monoclinic Na2Sn3Br8 (No. 12) | r2SCAN+rVV10 | computed E_g (direct) 2.67 eV | computed band gap including spin-orbit coupling 2.60 eV
triclinic C12H20N4O12P4 (No. 2) | DFT-HSE06 | computed E_g (direct) 5.06 eV | computed band gap including spin-orbit coupling 4.93 eV
triclinic C7H12N2O3 (No. 2) | DFT-HSE06 | computed E_g (direct) 5.66 eV | computed band gap including spin-orbit coupling 5.66 eV
tetragonal Ba2OTe (No. 129) | DFT-HSE06 | computed E_g (direct) 2.61 eV | computed band gap including spin-orbit coupling 2.37 eV | computed min. direct gap (incl. SOC) 2.37 eV; vs measured: optical gap 3.0 eV (approximate value), optical gap 2.93 eV (for light polarised perpendicular to c, at an unstated temperature, by optical absorption, on a thin flake of a single crystal)
cubic Pb3P2S8 (No. 198) | DFT-HSE06 | computed E_g (direct) 3.03 eV | computed band gap including spin-orbit coupling 2.55 eV | computed min. direct gap (incl. SOC) 2.59 eV; vs measured: smallest direct gap 2.6 eV (cubic), band gap 2.4 eV (cubic acentric Pb3P2S8, powder, 300 K, UV-Vis diffuse reflectance)
rhombohedral RbLaTeSe (No. 160) | DFT-HSE06 | computed E_g (direct) 2.91 eV | computed band gap including spin-orbit coupling 2.15 eV | computed min. direct gap (incl. SOC) 2.76 eV
orthorhombic Cd3TeSe2 (No. 43) | r2SCAN+rVV10 | computed E_g (direct) 0.99 eV | computed band gap including spin-orbit coupling 0.83 eV
Bi2Te3 (C2/m) | DFT-HSE06 | computed E_g (direct) 0.67 eV | computed band gap including spin-orbit coupling 0.15 eV | computed min. direct gap (incl. SOC) 0.20 eV; vs measured: Bi2Te3 (R-3m): smallest direct gap 0.18 eV; Bi2Te3 (rhombohedral tetradymite, R-3m): band gap 0.15 eV (spectroscopy)
Ba3LaIrO6 (R-3c) | DFT-HSE06 | computed E_g (direct) 3.14 eV | computed band gap including spin-orbit coupling 2.76 eV | computed min. direct gap (incl. SOC) 2.87 eV
C13H10BrN3 (P21) | r2SCAN+rVV10 | computed E_g (direct) 2.75 eV
orthorhombic Fr2Li3GaO4 (No. 72) | DFT-HSE06 | computed E_g (direct) 4.81 eV | computed band gap including spin-orbit coupling 4.72 eV | computed min. direct gap (incl. SOC) 4.72 eV
SrRhH5 (Pbcm) | DFT-HSE06 | computed E_g (direct) 2.90 eV | computed band gap including spin-orbit coupling 2.53 eV
monoclinic RbHC4O4Cl6 (No. 15) | DFT-HSE06 | computed E_g (direct) 5.95 eV | computed band gap including spin-orbit coupling 5.90 eV
tetragonal Tl2ZrBr5F (No. 107) | DFT-HSE06 | computed E_g (direct) 3.42 eV | computed band gap including spin-orbit coupling 3.29 eV | computed min. direct gap (incl. SOC) 3.29 eV
orthorhombic RbCaGaF6 (No. 74) | DFT-HSE06 | computed E_g (direct) 8.28 eV | computed band gap including spin-orbit coupling 8.28 eV
monoclinic Ba2BiPaS6 (No. 12) | DFT-HSE06 | computed E_g (direct) 2.72 eV | computed band gap including spin-orbit coupling 2.22 eV | computed min. direct gap (incl. SOC) 2.30 eV
tetragonal Cs2Ca2BiSb (No. 99) | DFT-HSE06 | computed E_g (direct) 2.08 eV | computed band gap including spin-orbit coupling 1.58 eV | computed min. direct gap (incl. SOC) 1.63 eV
orthorhombic TcI2Cl2 (No. 71) | DFT-HSE06 | computed E_g (direct) 1.73 eV
monoclinic Ba6Ge2O (No. 14) | DFT-HSE06 | computed E_g (direct) 0.35 eV | computed band gap including spin-orbit coupling 0.35 eV | computed min. direct gap (incl. SOC) 0.35 eV
tetragonal ordered Cs0.8K0.2Br (No. 139) | DFT-HSE06 | computed E_g (direct) 5.46 eV | computed band gap including spin-orbit coupling 5.29 eV | computed min. direct gap (incl. SOC) 5.29 eV
triclinic Sr2Te2S5 (No. 2) | DFT-HSE06 | computed E_g (direct) 1.40 eV | computed band gap including spin-orbit coupling 1.11 eV | computed min. direct gap (incl. SOC) 1.40 eV
orthorhombic K2AgPSe4 (No. 70) | DFT-HSE06 | computed E_g (direct) 2.63 eV | computed band gap including spin-orbit coupling 2.29 eV
LiRaAs (P63/mmc) | DFT-HSE06 | computed E_g (direct) 1.30 eV | computed band gap including spin-orbit coupling 1.15 eV | computed min. direct gap (incl. SOC) 1.15 eV
trigonal NiGaIO6 (No. 163) | DFT-HSE06 | computed E_g (direct) 4.02 eV | computed band gap including spin-orbit coupling 3.61 eV